First-principles data

crystal & space group & system & method & result & measured \\
\hline
YB2 & P6/mmm & on the lattice of ScB2 & DFT (PBEsol) & theoretical E_gap 0.00 eV & unstrained YB2 (phase not stated): band gap = 0 eV (metallic, no gap) \\
ZnIn2 & Fm-3m & - & r2SCAN meta-GGA & minimum optical phonon frequency ω_min at the Γ point (imaginary modes negative) 100.9 1/cm; e-ph coupling constant 0.568; electron mean free path at 300 K 11.27 nm & - \\
AlCu2Ni & F-43m & - & MACE-MPA-0 (machine-learned potential) & formation enthalpy -0.27 eV/atom & - \\
AlB2-type VB2 & P6/mmm & +6.75% shear strain between [0001] and [11-20] & r2SCAN meta-GGA & bulk resistivity at room temperature 8.9 μΩ·cm & unstrained VB2 (P6/mmm): resistivity = 16 μΩ cm \\
GaAuLa & P63/mmc & - & r2SCAN meta-GGA & electronic density of states near the Fermi level (within about 0.2 eV) 0.747 states/eV per atom & - \\
Ca2AsCl & R-3m & - & DFT (PBEsol) & hole effective mass (harmonic mean over directions) 0.561 m0; isotropic shear modulus μ (Hill approximation) 20.77 GPa; aggregate Young's modulus Y (VRH) 52.19 GPa; C11 73.11 GPa; C12 24.68 GPa & - \\
CdTi & P4/nmm & +1% biaxial strain in the (001) plane & PET-MAD-S 1.6 (machine-learned potential) & V/N 19.0 Å³/atom & unstrained CdTi (P4/nmm): volume = 18.88 Å³/atom (diffraction) \\
GaIn2N3 & P-3m1 & - & HSE06 hybrid DFT & theoretical E_gap 1.52 eV & - \\
AgAu5 & R32 & - & DFT (PBEsol) & (ρλ)_c 9.465 10⁻¹⁶ Ω m² & - \\
ordered Sc0.25Ga0.25Al0.5N & P-42m & +2.4% biaxial strain in the (001) plane & DFT (PBEsol) & V/N 11.8 Å³/atom & - \\
rutile SnO2 & P42/mnm & +0.75% biaxial strain in the (001) plane & DFT (PBEsol) & strain along the (001) plane normal -0.516 % & - \\
rock-salt LiCl & Fm-3m & - & DFT (PBE) & isotropic shear modulus μ (Hill approximation) 20.41 GPa; aggregate Young's modulus Y (VRH) 50.45 GPa; C11 52.00 GPa; C12 21.76 GPa; C44 24.95 GPa; VRH Poisson's ratio 0.236 & shear modulus = 20.04 GPa (rock salt, 300 K, Hill average of single-crystal constants, ultrasonic pulse), Young's modulus = 47.97 GPa (NaCl structure, polycrystal, 298 K, Voigt-Reuss-Hill average of single-crystal constants, from single-crystal elastic constants), C11 = 49.4 GPa (single crystal, 300 K), C12 = 22.8 GPa (rock-salt, single crystal, 298 K), C44 = 24.9 GPa (300 K), Poisson's ratio = 0.248 (rock salt, 295 K, Hill average of measured single-crystal constants, ultrasonic pulse) \\